With DFT-PBE, we obtain for InGaPAs (Pmm2) (+1.5% biaxial strain in the (001) plane) a volume of 25.4 Å³/atom.

Calculations on CaMg₂As₂ (P3̄m1) (under biaxial strain of +1.6% in the (0001) plane) with PET-OMat-S+D3(BJ) (machine-learned potential) yield an energy relative to the unstrained cell of 4.421 meV/atom and a mean in-plane stress, positive in tension of 1.904 GPa.

With PET-OMAD-S (machine-learned potential), we obtain for cubic cesium hexaiodozirconate (ε_biax = +1.6% in the (001) plane, all other strains zero) an energy relative to the unstrained cell of 1.458 meV/atom and a mean in-plane stress, positive in tension of 0.332 GPa.

With EAM (force field), we obtain for Fe₃Co₂Ni₇ (Pmm2) a volume of 11.1 Å³/atom.

With PBE0, we obtain for BaPbCrNbO₆ (F4̄3m) a magnetic moment of 0.30 μB/atom.

Calculations on GaAl₂N₃ (C222) (ε_biax = +3% in the (100) plane, all other strains zero) with DFT-PBEsol yield a theoretical band gap of 2.67 eV. When GaAl2N3 (alloy, P63mc) is measured, the band gap is 4.87 eV (film, optical transmittance and reflectance).

With DFT (LDA), we obtain for Fe₃CoPd₈ (P2/m) a magnetic moment of 1.14 μB/atom.

Calculations on TiZr3O8 (P-4m2) with MACE-MPA-0 (machine-learned potential) yield a formation energy of -3.34 eV/atom.